Within DFT-PBEsol, Mg$_4$RhAg in P4/mmm, No. 123 is found to have a ρ$_{0λ}$ within the basal plane of 13.09 10⁻¹⁶ Ω m², a ρλ figure of merit for c-axis transport of 16.62 10⁻¹⁶ Ω m², a ν$_{VRH}$ of 0.263, a longitudinal acoustic velocity (polycrystalline average) of 4.889 km s⁻¹, an aggregate shear-wave velocity V$_S$ of 2.771 km s⁻¹ and a Debye temperature from elastic constants of 351.6 K. Within MACE-MPA-0 (machine-learned potential), ordered In$_{0.2}$Sc$_{0.2}$Al$_{0.6}$N in R3m, No. 160 (-2.4% strain applied along the [0001] axis) is found to have an average volume per atom of 12.3 Å3/atom. Within PBEsol+U, CsFeF$_6$ in R$\bar{3}$m, No. 166 is found to have a directional harmonic mean hole mass ⟨1/m$_h$*⟩⁻¹ of 5.194 mₑ and a highest spin moment of any atom of 2.905 μ_B. RbLiCdF6 in P312 was studied in WC, where its E$_f$ equals -1.96 eV atom⁻¹. Within PET-OMat-S (machine-learned potential), InB$_3$P$_2$Sb$_2$ in P$\bar{4}$m2, No. 115 is found to have an elastic stiffness coefficient c$_{44}$ of 74.35 GPa, a ν$_{VRH}$ of 0.224, an empirical Vickers hardness estimate of 9.326 GPa, a longitudinal acoustic velocity (polycrystalline average) of 5.811 km s⁻¹, an aggregate shear-wave velocity V$_S$ of 3.464 km s⁻¹ and a Debye temperature from elastic constants of 433.6 K. Within RPA@r2SCAN, MgRhNiIn in F$\bar{4}$3m, No. 216 is found to have an E$_f$ of -0.38 eV atom⁻¹. Within MACE-MPA-0 (machine-learned potential), Ca$_2$ZnSSe$_2$ in Cmc2$_1$, No. 36 is found to have a Hill shear modulus of 13.51 GPa, a Hill-averaged Young's modulus of 36.58 GPa, a ν$_{VRH}$ of 0.354, a longitudinal acoustic velocity (polycrystalline average) of 4.264 km s⁻¹, an aggregate shear-wave velocity V$_S$ of 2.027 km s⁻¹ and a Debye temperature from elastic constants of 222.9 K. BaAu$_2$O$_4$ in I4$_1$/a, No. 88 (+1.2% strain applied along the [001] axis) was studied in DFT-r2SCAN, where its computed minimum direct band gap equals 1.824 eV. Within DFT-r2SCAN, Rb$_6$OTe$_2$ in Fm$\bar{3}$m, No. 225 is found to have a mass density of 3.816 g cm⁻³, an average nearest-neighbor distance of 2.920 Å, a lattice parameter along the a axis of 11.09 Å and an average distance from the Rb site to its first coordination shell of 2.632 Å. Within LAK, Ni$_2$AgGa$_2$ in P$\bar{3}$m1, No. 164 is found to have a computed electronic band gap of 0.00 eV. KAsTe$_2$ in R3m, No. 160 was studied in DFT-PBEsol, where its lowest optical phonon frequency at Γ (imaginary shown as negative) equals 79.79 cm-1, its directionally averaged lattice thermal conductivity κ$_L$ at 300 K equals 1.631 W m⁻¹ K⁻¹, its in-plane (⊥ c) lattice thermal conductivity at 300 K equals 1.885 W m⁻¹ K⁻¹, its κ$_L$ along the c axis at 300 K equals 1.122 W m⁻¹ K⁻¹ and its directionally averaged lattice thermal conductivity at 300 K without isotope scattering equals 1.639 W m⁻¹ K⁻¹. Within BEEF-vdW, Mg2CdHgTe4 in I-4 (remark: without LO-TO splitting) is found to have a top zone-centre optical mode of 244 cm-1. TaRuAs in F$\bar{4}$3m, No. 216 was studied in DFT-PBEsol, where its E$_f$ equals -0.42 eV atom⁻¹. Within BEEF-vdW, TiAl$_3$ in P$\bar{1}$, No. 2 is found to have a near-Fermi-level density of states (DOS, window half-width ≈ 0.4 eV) of 0.474 states/eV per atom. Within DFT-r2SCAN, InAl$_6$N$_7$ in R3m, No. 160 (-0.5% strain applied along the [0001] axis) is found to have an average strain perpendicular to the loading direction of 0.087 %. AlVO$_4$ in Cmcm, No. 63 was studied in PET-OMAD-S+D3(BJ) (machine-learned potential), where its B$_0$ equals 114 GPa. Within DFT-PBEsol, Sr$_2$AgSn$_3$ in Cm, No. 8 is found to have a lattice parameter along the a axis of 11.54 Å, a length of lattice vector b of 5.044 Å, a c lattice constant of 7.793 Å, a mass density of 6.341 g cm⁻³, an average nearest-neighbor distance of 3.038 Å and a conventional-cell β of 132.4 deg. W$_5$Ti$_3$ in P$\bar{4}$m2, No. 115 was studied in DFT-PBEsol, where its resistivity ρ at 300 K equals 86.8 μΩ-cm. Within DFT-HSE06, AuIrSe$_2$ in R$\bar{3}$m, No. 166 is found to have a computed electronic band gap of 1.57 eV. Within DFT-HSE06, Ir$_2$AgAuSn$_8$ in I4/mmm, No. 139 (+2.25% shear deformation between [001] and [100]) is found to have a computed electronic band gap of 0.00 eV. BaS$_2$ in Immm, No. 71 (under biaxial strain of +1.2% in the (010) plane) was studied in DD-PBE0, where its computed electronic band gap equals 2.53 eV. In the lab, BaS2 (C2/c) shows a band gap of 2.72 eV (nanostructure, diffuse reflectance). Within DFT-PBEsol, WNi2Al in P4/mmm is found to have an average volume per atom of 12.3 Å3/atom. ordered MgSn$_{0.5}$Si$_{0.5}$P$_2$ in I$\bar{4}$, No. 82 was studied in DFT-r2SCAN, where its E$_f$ equals -0.47 eV atom⁻¹. Within optPBE-vdW, rhombohedral β-CuCNS (-1% strain applied along the [11$\bar{2}$0] axis) is found to have a strain energy per atom of 0.214 meV atom⁻¹ and an axial stress under uniaxial loading (tensile positive) of -0.319 GPa. Within r2SCAN+SOC, ordered RbCl$_{0.25}$Br$_{0.75}$ in Pm$\bar{3}$m, No. 221 is found to have a CBM effective mass of 0.40 mₑ. CaHg$_2$ZnS$_4$ in P3m1, No. 156 was studied in MS-PBEl, where its CBM effective mass equals 0.12 mₑ. Within r2SCAN+D3(BJ), CdI2-type SiS$_2$ in P$\bar{3}$m1, No. 164 (+2.25% strain applied along the [11$\bar{2}$0] axis) (remark: without LO-TO splitting) is found to have a top zone-centre optical mode of 569 cm-1. Experimentally, unstrained SiS2 (bulk chain structure of edge-sharing tetrahedra, Ibam) has a highest zone-centre phonon of 630 cm⁻¹ (Raman). Within DFT-HSE06, ScCoFeGe$_2$ in I$\bar{4}$m2, No. 119 (-2.25% (001) biaxial strain, out-of-plane dimension fixed) is found to have a near-Fermi-level density of states (DOS, window half-width ≈ 0.2 eV) of 0.321 states/eV per atom, a strain energy per atom of 17.29 meV atom⁻¹ and a mean in-plane normal stress in the tension-positive convention of -8.789 GPa. GaPSiSe in P3m1, No. 156 was studied in PBEsol+D3(BJ) (remark: without LO-TO splitting), where its top zone-centre optical mode equals 471 cm-1. In4AuSb2As3 in Imm2 was studied in DFT-HSE06, where its E$_f$ equals -0.13 eV atom⁻¹. Within DFT-PBEsol, Zn3Si in Cmmm is found to have a B$_0$ of 91 GPa. LaRh$_2$Zn$_3$ in P6/mmm, No. 191 was studied in DFT-PBEsol (remark: without LO-TO splitting), where its top zone-centre optical mode equals 247 cm-1.